Computed values

SiTe in Cmc21, sheet, 3 layers by HSE06+D3 → energy of cleavage 0.22 J/m2
Pb3MgS2Se2 (10-10) in R-3m, 5.9 Å film by AM05 → VBM depth below vacuum 4.66 eV
Fe4Mn3 in R3m, chromium incorporated on the iron sublattice (Cr_Fe) (site 3 of 4), 25% Cr by DFT (r2SCAN) (remark: not the ground state; doubtful: the cells may be in different spin or electronic states, so their differences needn't come from the stated change) → unit-cell parameter a 2.676 angstrom, lattice parameter c 44.01 angstrom, average of the 12 shortest interatomic distances from the doping site 2.641 angstrom, change in cell volume per atom 1.618 %
ZnCuPt2 in P4/mmm, neutral zinc-on-platinum antisite defect (Zn_Pt), 32-atom cell by DFT (r2SCAN) → mean density of states in a window of roughly ±0.4 eV centred on E_F 0.403 states/eV per atom
Sn3Ge4 in C2/m by DFT (LDA) → calculated energy band gap 0.00 eV
InAgYCa in F-43m by optB86b-vdW → mean density of states in a window of roughly ±0.4 eV centred on E_F 0.564 states/eV per atom
BiF2Cl (001) in Cmcm, 7.2 Å film by hybrid DFT (HSE06) → avg. NN distance r_NN 2.374 angstrom, extent of the slab's atomic coordinates along the surface normal 6.188 angstrom, minimum atomic pair distance r_min 2.304 angstrom
Cr2Sr3O8 (100) in C2, 4.3 Å film by hybrid DFT (HSE06) → calculated energy band gap 2.46 eV
Pt3Co in Pmmm by DFT-PBEsol → volume 14.1 Å3/atom [experimental value: Pt3Co (Pm-3m): volume 14.06 Å³/atom (diffraction)]
Cu2Co5Ru in P-6m2, manganese incorporated on the cobalt sublattice (Mn_Co) (site 2 of 3), 20% Mn by HISS → mean density of states in a window of roughly ±0.4 eV centred on E_F 0.294 states/eV per atom, spin polarisation in the vicinity of the Fermi level -27.01 %, net magnetic moment of the simulation cell (spin only) 12.16 Bohr magnetons, largest on-site spin moment 3.749 Bohr magnetons
Zn5Hg3S7Se in P3m1 by DFT (r2SCAN) → unit-cell parameter a 3.950 angstrom, lattice parameter c 26.32 angstrom
Ga2Zn2Mn3 (100) in C2/m, 13.4 Å film by DFT-PBEsol → net magnetic moment μ 1.13 μB per atom
CaSrBa2P2O in Immm by DFT (r2SCAN) → volume 27.2 Å3/atom
δ′-NbN in P63/mmc, In substituting for Nb, 1 in 18 by DFT (r2SCAN) → unit-cell parameter a 2.981 angstrom, lattice parameter c 5.601 angstrom, average of the 6 shortest interatomic distances from the doping site 2.314 angstrom, change in cell volume per atom 1.118 %
BiPd2Ca2 (100) in P4/mbm, 11.6 Å film by DFT-PBEsol → workfunction 2.94 eV
CaAsP2 in P-1 by DFT (r2SCAN) → calculated energy band gap 0.67 eV
CrAg2Br6 in R-3, two-dimensional structure, 2 layers by optB88-vdW (remark: doubtful) → workfunction 6.36 eV
Ti4NbCN4 in R3m by DFT-PBEsol → mean density of states in a window of roughly ±0.4 eV centred on E_F 0.372 states/eV per atom
CrNaCs2F6 (110) in Fm-3m, 9.2 Å film by DFT (r2SCAN) → surface energy per unit area 0.44 J/m2
AlRbPH in P63mc by HSE03 → calculated E_g^dir 3.257 eV
Hf2ScSi2 (100) in P4/mbm, 14.0 Å film by DFT-PBEsol → workfunction 3.77 eV
Cr3TiC2Si2 in P3m1 by DFT-PBEsol → unit-cell parameter a 2.895 angstrom, lattice parameter c 11.94 angstrom
Nb3Ta2TiC3 in R3, zirconium incorporated on the titanium sublattice (Zr_Ti), 1 in 4 by hybrid DFT (HSE06) → mean density of states in a window of roughly ±0.4 eV centred on E_F 0.390 states/eV per atom
MgNaRbO2 (001) in C2/c, 9.3 Å film by DFT-PBEsol → VBM depth below vacuum 3.52 eV
AlCr3Zn2Se8 in R-3m, neutral zinc-on-chromium antisite defect (Zn_Cr), 28-atom cell by SOGGA (remark: doubtful: the moment doesn't fit the electron count, so bands are partly filled on this k-mesh) → net magnetic moment of the simulation cell (spin only) 14.14 Bohr magnetons, largest on-site spin moment 2.940 Bohr magnetons
Pt3Se4 in I41/amd by DFT (r2SCAN) → mean density of states in a window of roughly ±0.4 eV centred on E_F 0.312 states/eV per atom
NiFeCaAs2 (100) in I-4m2, 7.9 Å film by hybrid DFT (HSE06) (remark: not the ground state) → mean density of states in a window of roughly ±0.2 eV centred on E_F 0.188 states/eV per atom, spin polarisation in the vicinity of the Fermi level 96.49 %, largest on-site spin moment 3.121 Bohr magnetons
CuRu3Ta2Ti2 (11-20) in R3m, 4.4 Å film by r2SCAN+D3(BJ)-ATM (remark: doubtful: it includes the strain energy of another functional's geometry) → surface energy per unit area 2.48 J/m2
Pb2Sn4Se5Te in P3m1, Au substituting for Sn (site 2 of 4), 1 in 12 by DFT (r2SCAN) → unit-cell parameter a 4.412 angstrom, lattice parameter c 21.28 angstrom, average of the 6 shortest interatomic distances from the doping site 3.081 angstrom, change in cell volume per atom 0.797 %
AsP3 in Cm by r2SCAN+D3(BJ) → unit-cell parameter a 10.80 angstrom, lattice constant b 3.346 angstrom, lattice parameter c 5.798 angstrom
Bi2InY (110) in P4/mmm, 5.9 Å film by hybrid DFT (HSE06) → mean density of states in a window of roughly ±0.2 eV centred on E_F 0.402 states/eV per atom
TiHf4N5 (001) in I4/m, 8.9 Å film by DFT-PBEsol → calculated energy band gap 0.00 eV